DFT results

Meep, on r2SCAN with the gap of HSE06 run on chalcopyrite magnesium silicon phosphide finished: ER of the wire-grid polarizer (WGP) at 193 nm = 23.7 dB, wire-grid polarizer transmittance at 193 nm = 35 %
r2SCAN run on Ag2HgSiSe2S2 (space group C2) finished: heat of formation = -0.4 eV atom⁻¹
the bands' velocities (r2SCAN, with PBEsol's spin-orbit correction) run on Y4SbSe3 (space group R-3m, no. 166), spin-orbit: if heavy finished: unscreened free-carrier plasma energy (r2SCAN meta-GGA, any SOC correction included) = 4.51 eV
r2SCAN run on IrCuAl2 (space group Cmme, no. 67), element: Cu finished: main component Vzz of the copper EFG tensor = -1.62 10²¹ V/m², asymmetry parameter of the electric field gradient at the copper site = 0.97, ⁶³Cu quadrupole coupling constant = 8.62 MHz, zero-field ⁶³Cu NQR line frequency = 4.94 MHz
first-order quasi-harmonic phonons in HSE06 (with r2SCAN's k-mesh correction) run on CaLu2O4 (space group Pnma, no. 62) finished: HSE06 equilibrium volume at room temperature with phonon contributions = 13.46 A^3/atom, proportion of the positive thermal expansion contribution cancelled by negative-Grüneisen phonons at room temperature in HSE06 = 0.00 %; vs lab value: volume = 13.29 Å³/atom (diffraction)
MPB, on r2SCAN with the gap of HSE06 run on CaY2Ge4O12 (space group Cmme, no. 67) finished: shortest anomalous-dispersion wavelength λ_min of a waveguide = 608 nm
Boltzmann equation in r2SCAN+U run on Cr2TeO6 (space group P4_2/mnm, no. 136) finished: relative contribution of phonon coherences to the lattice thermal conductivity at room temperature (BTE, r2SCAN+U) = 0.79 %, r2SCAN+U BTE mode-averaged phonon linewidth normalized by frequency at room temperature = 0.53 %
r2SCAN run on Fe10GaB3 (space group Fm-3m), (110) surface finished: E_surf = 2.3 J/m²
r2SCAN+U run on Ag2ZnMnO4 (space group P2/m) finished: net spin moment = 0.0 μB/atom
r2SCAN run on Pd3Cu13 (space group P4/mmm, no. 123) finished: mean linear thermal expansion coefficient at room temperature within the full quasi-harmonic approximation (r2SCAN) = 15.6 ppm/K, proportion of the positive part of the thermal expansion coefficient α at room temperature cancelled by phonons with Grüneisen parameter γ < 0, from the r2SCAN functional = 0.00 %
r2SCAN run on ZrMo2Al4 (space group I4/mmm, no. 139) finished: average volume per atom = 16 A^3/atom
r2SCAN with independent particles and HSE06's gap, at long wavelengths run on Cd2Sn2AsP3 (space group C2) finished: long-wavelength birefringence in the independent-particle approximation = 0.030, index of refraction n(λ → ∞) at the independent-particle level = 3.25
HSE06+D3 run on In2Se (space group P-3m1) finished: average volume per atom = 26 A^3/atom
r2SCAN+rVV10 run on SrCu3Se3 (space group R-3, no. 148) finished: thermal-conductivity-weighted median phonon mean free path at room temperature from r2SCAN BTE calculations = 21.8 nm, four-phonon scattering rate of heat-carrying phonons normalized to their total rate at room temperature (Boltzmann equation, r2SCAN functional) = 30.0 %
r2SCAN run on ZrTiInN (space group P-3m1, no. 164) finished: density ρ = 6.97 g/cm^3, energy above the convex hull of competing phases = 27 meV per atom, cohesive energy per atom = 5.58 eV atom⁻¹, DOS(EF) = 0.43 per eV per atom
r2SCAN run on scandium monocarbide (space group I4/mmm, no. 139) finished: density ρ = 3.37 g/cm^3, energy above the convex hull of competing phases = 400 meV per atom, cohesive energy per atom = 6.02 eV atom⁻¹, DOS(EF) = 0.36 per eV per atom; vs lab value: ScC (hexagonal): density = 3.577 g/cm³ (X-ray)